imiterite Ag2HgS2: theory against experiment

Density
- expt.: 7.846 g/cm³ (imiterite, calculated from cell, X-ray)
- expt.: 7.85 g/cm³ (imiterite)
- calculated, r²SCAN+D4: 7.83 g/cm³
- calculated, rev-vdW-DF2: 7.76 g/cm³
- calculated, GGA-PBEsol: 8.1 g/cm³
- calculated, r²SCAN: 7.69 g/cm³
- calculated, HSE06: 7.577 g/cm³
- calculated, r²SCAN+rVV10: 7.88 g/cm³
- calculated, GGA-PBE: 7.49 g/cm³

Volume
- expt.: 20.34 Å³/atom (diffraction)
- calculated, r²SCAN+D3(BJ)-ATM: 20.4 Å³/atom
- calculated, r²SCAN+rVV10: 20.24 Å³/atom
- calculated, PET-OMAD-S (machine-learned potential): 19.81 Å³/atom
- calculated, r²SCAN+D4: 20.37 Å³/atom
- calculated, GGA-PBEsol: 19.69 Å³/atom
- calculated, HSE06: 21.06 Å³/atom
- calculated, rev-vdW-DF2: 20.57 Å³/atom
- calculated, PET-MAD-S 1.6 (machine-learned potential): 20.79 Å³/atom
- calculated, GGA-PBE: 21.31 Å³/atom
- calculated, r²SCAN: 20.75 Å³/atom
- calculated, SOGGA: 19.26 Å³/atom
- calculated, PET-MAD-S 1.6+D3(BJ) (machine-learned potential): 20.21 Å³/atom
- calculated, vdW-DF: 22.88 Å³/atom